{"compound": "Nb5Al2C3", "space_group": "R-3m, #166", "method": "r2SCAN meta-GGA", "shear elastic modulus [GPa]": 135, "Young's modulus [GPa]": 330}
{"compound": "ScHf4N5", "space_group": "Immm, #71", "system": "(105) surface", "method": "r2SCAN meta-GGA", "E_surf [J/m^2]": 1.66}
{"compound": "ThRu3C", "space_group": "Pm-3m, #221", "system": "(211) surface", "method": "r2SCAN+rVV10", "work function Φ [eV]": 3.78}
{"compound": "CrSb2S4Br", "space_group": "C2/m", "method": "r2SCAN meta-GGA", "net spin moment [μB per atom]": 0.00}
{"compound": "Na2SnBi", "space_group": "Pbcm", "method": "r2SCAN+rVV10", "B_0 [GPa]": 23}
{"compound": "kesterite Cu2BeSnSe4", "system": "interstitial O atom", "method": "r2SCAN, against HSE06's band edges", "acceptor ionisation energy (E_A − E_V) [eV]": 0.70, "deepest defect level measured from the nearest band edge [eV]": 0.50}
{"compound": "Hf5C4O", "space_group": "C2/m, #12", "method": "r2SCAN meta-GGA", "enthalpy of formation [eV per atom]": -1.49}
{"compound": "Al2Si2O5(OH)4", "space_group": "Cc", "method": "HSE06 hybrid DFT", "calculated bandgap [eV]": 7.14}
{"compound": "ScNi4Sn", "space_group": "F-43m, #216", "system": "(110) surface, nonmagnetic calculation", "method": "r2SCAN meta-GGA", "work function Φ [eV]": 4.19}
{"compound": "AgMg2GaSe4", "space_group": "I-42m", "system": "(102) surface", "method": "r2SCAN+rVV10", "valence band maximum below the vacuum level [eV]": 5.87}
{"compound": "CsCd(NO3)Br2", "space_group": "P6_3/mmc, #194", "system": "(11-20) surface", "method": "HSE06, with the vacuum from r2SCAN+rVV10", "IP_HSE06 [eV]": 7.52, "depth of the HSE06 conduction band edge below the vacuum level at the most stable surface [eV]": 2.73}
{"compound": "GeNbTe6", "space_group": "C2/m, #12", "method": "HSE06 with spin-orbit coupling", "calculated bandgap [eV]": 0.00}
{"compound": "SrC2O2N2", "space_group": "R3c, #161", "observed": "volume = 12.28 Å³/atom (diffraction)", "method": "r2SCAN meta-GGA", "atomic volume [Å³ per atom]": 12.2}
{"compound": "BaMg4Si3", "space_group": "P4/mmm, #123", "observed": "volume = 22.90 Å³/atom (293 K, diffraction)", "method": "DFT (PBEsol)", "atomic volume [Å³ per atom]": 22.4}
{"compound": "TlTaO4", "space_group": "P2/c, #13", "method": "r2SCAN meta-GGA", "shear elastic modulus [GPa]": 54, "Young's modulus [GPa]": 145}
{"compound": "BaV2O6", "space_group": "C222, #21", "method": "HSE06 hybrid DFT", "calculated minimum direct energy gap [eV]": 4.40}
{"compound": "A15 Nb3Pt", "system": "(211) surface", "method": "r2SCAN meta-GGA", "CH4 adsorption energy ΔE_ads in the molecular state from r2SCAN [eV]": -0.34}
{"compound": "Nb18CrGa11", "space_group": "C2, #5", "system": "dilute Cr dopant", "method": "r2SCAN meta-GGA", "remark": "with the Cr on Nb", "dissolution energy of the dopant [eV]": 0.78, "dopant solution enthalpy ΔH_sol at the solid solubility limit [eV]": 0.79, "solute misfit volume ΔV [Å³]": -2.0, "solute-vacancy binding energy [eV]": 0.44}
{"compound": "Ba16Sn7GeO32", "space_group": "C2/m, #12", "method": "r2SCANh", "net spin moment [μB per atom]": 0.00}
{"compound": "Nb6RhAu", "space_group": "Pm-3, #200", "system": "(312) surface", "method": "DFT (PBEsol)", "work function Φ [eV]": 4.03}
{"compound": "ordered Bi2Te2.5Se0.5", "space_group": "Cm, #8", "method": "HSE06 with spin-orbit coupling", "calculated bandgap [eV]": 0.07}
{"compound": "Ba24HfMo7O48", "space_group": "P1, #1", "method": "HSE06 hybrid DFT", "calculated bandgap [eV]": 2.06}
{"compound": "ScTi3N4", "space_group": "R-3m", "method": "r2SCAN, quasi-harmonic to first order", "average linear CTE at 300 K (r2SCAN) [×10⁻⁶ K⁻¹]": 7.3, "r2SCAN average linear TEC in the range 300–1000 K [×10⁻⁶ K⁻¹]": 8.9, "mode-averaged Grüneisen parameter at 300 K calculated with the r²SCAN functional": 1.87, "α_V B_T (300 K, r²SCAN) [MPa/K]": 5.84}
{"compound": "SrMg6Zn3", "space_group": "P2_1/m, #11", "method": "r2SCAN+rVV10", "net spin moment [μB per atom]": 0.00}